Calculated properties

[rVV10] zirconium tungstate [P3̄m1], sheet, 1 layer: calculated VBM–CBM gap = 3.54 eV; vs experiment: bulk ZrW2O8 (P213): band gap 4.0 eV
[rev-vdW-DF2] Zr₂IrP [P2₁/m], (010) facet, 7.6 Å film: calculated VBM–CBM gap = 0.00 eV
[PBEsol] ordered Cd₀.₇₅Zn₀.₂₅S₀.₅Se₀.₅ [Amm2], (010) facet, 15.8 Å film: calculated VBM–CBM gap = 0.83 eV
[HSE06] CsGdTe₄ [P4/nbm], (100) facet, 6.8 Å film: calculated VBM–CBM gap = 1.53 eV
[HSE06] ordered Hg₀.₅Zn₀.₅S₀.₅Se₀.₅ [P222₁], (110) facet, 16.3 Å film: calculated VBM–CBM gap = 1.73 eV
[BEEF-vdW] Pb₃SnS₄ [C2/m]: calculated VBM–CBM gap = 0.31 eV
[AM05] BaAu3Ge [I4mm], (100) surface, 7.1 Å film: calculated VBM–CBM gap = 0.00 eV
[HSE06] Cs2SrZn2Se4 [C2/m]: calculated VBM–CBM gap = 2.78 eV
[BEEF-vdW] CoNi₂Cu [R3̄m], (112̄0) facet, 3.7 Å film: calculated VBM–CBM gap = 0.00 eV
[LDA] RuIn₃, (100) film, about 7 Å thick, with Cd for the outermost In: calculated VBM–CBM gap = 0.00 eV
[r2SCAN] Pt₈Ag₃PdGe₄ [Cm]: calculated VBM–CBM gap = 0.00 eV
[r2SCAN] TiV₂Ir [Ama2], (110) facet, 3.9 Å film: calculated VBM–CBM gap = 0.00 eV
[r2SCAN] Pt6Ir4AlCo [Amm2] (remark: not the ground state): calculated VBM–CBM gap = 0.00 eV
[HSE06] Re₃PtFe₄ [Fmm2]: calculated VBM–CBM gap = 0.00 eV
[HSE06] ordered Ta₀.₂₅Nb₀.₇₅O₂ [Immm]: calculated VBM–CBM gap = 0.00 eV
[PBEsol] Cs₂TaF₂Br₄ [C2/m], (110) facet, 18.3 Å film: calculated VBM–CBM gap = 0.00 eV
[LDA] YCuS₂ [P2₁2₁2₁], (001) facet, 18.5 Å film: calculated VBM–CBM gap = 1.07 eV
[evGW0@PBEsol] zinc aluminum selenide [Fd3̄m]: calculated VBM–CBM gap = 2.51 eV; vs experiment: ZnAl2Se4 (I-4): band gap 3.52 eV (at 13 K, by optical spectroscopy, on a single crystal)
[HSE06+D3] RhGaSe₃ [P2₁/m], sheet, 3 layers: calculated VBM–CBM gap = 1.64 eV
[HSE06] La₆PdIn₂ [P6̄2m]: calculated VBM–CBM gap = 0.00 eV
[HSE06] MgIr2 [P63/mmc], (10-10) surface, 4.5 Å film: calculated VBM–CBM gap = 0.00 eV
[HSE06] RhPt₂, (001) film, about 12 Å thick, with Pd for the outermost Pt: calculated VBM–CBM gap = 0.00 eV
[r²SCAN-L] ScBiO4 [P2/c]: calculated VBM–CBM gap = 1.44 eV
[RS-DDH] ordered Na₀.₂₅Li₀.₇₅AuBr₂ [R3̄m]: calculated VBM–CBM gap = 4.64 eV
[HSE12] L12 ZrPt₃ [Pm3̄m]: calculated VBM–CBM gap = 0.00 eV
[HSE06] VW₂Cr₃ [P4/mmm], (101) facet, 11.2 Å film: calculated VBM–CBM gap = 0.00 eV
[HSEsol] SrMg₂InGe [I4mm]: calculated VBM–CBM gap = 0.00 eV
[HISS] KScSe2 [R-3m], (11-20) surface, 5.9 Å film: calculated VBM–CBM gap = 2.61 eV
[HISS] Pt3PdCoNiSi6 [Pm]: calculated VBM–CBM gap = 0.00 eV
[HSE06] holmium orthovanadate [I4₁/amd], (100) facet, 3.6 Å film: calculated VBM–CBM gap = 4.91 eV; vs experiment: bulk HoVO4 (I41/amd): band gap 3.79 eV (optical absorption)
[HSE06] TiVSi₄ [C2/m], (001) facet, 7.1 Å film: calculated VBM–CBM gap = 0.00 eV
[BLYP] LaNiGe [P4/nmm], (100) facet, 6.3 Å film: calculated VBM–CBM gap = 0.00 eV